DFT results

Mg5Se4S (Immm, orthorhombic) was studied in GW (G0W0 from r2SCAN), where its calculated energy band gap equals 3.60 eV. Zr2GeSi (P21/m, monoclinic) was studied in HSE06, where its calculated energy band gap equals 0.00 eV. Within HSE06, Mg2Mn(PO4)2 (P21/c, monoclinic) is found to have a calculated energy band gap of 5.17 eV. As measured, ErPdSb (F-43m) has a band gap of 0.28 eV (polycrystal, Arrhenius slope of high-temperature resistivity). MgAgAs-type ErPdSb was studied in HSE06 (remark: 4f levels left out), where its calculated energy band gap equals 0.42 eV. Hf2TiGa2 (P4/mbm, tetragonal) was studied in r2SCAN, where its calculated energy band gap equals 0.00 eV. Ti4GaC2 (Cmcm, orthorhombic) was studied in r2SCAN, where its calculated energy band gap equals 0.00 eV. Within GW (G0W0 from r2SCAN), Mg2ZrO4 (C2/m, monoclinic) is found to have a calculated energy band gap of 6.59 eV. Within r2SCAN, TaPtGa (F-43m, cubic) is found to have a calculated energy band gap of 1.26 eV. hexagonal antiperovskite Ba3BiN was studied in GW (G0W0 from r2SCAN), where its calculated energy band gap equals 1.42 eV. Within r2SCAN, Ta6W5Ga (Immm, orthorhombic) is found to have a calculated energy band gap of 0.00 eV. KAgCeF6 (P-3) was studied in HSE06, where its calculated energy band gap equals 2.32 eV. FeTi3Sn2(PO4)6 (P1, triclinic) was studied in HSE06, where its calculated energy band gap equals 1.65 eV.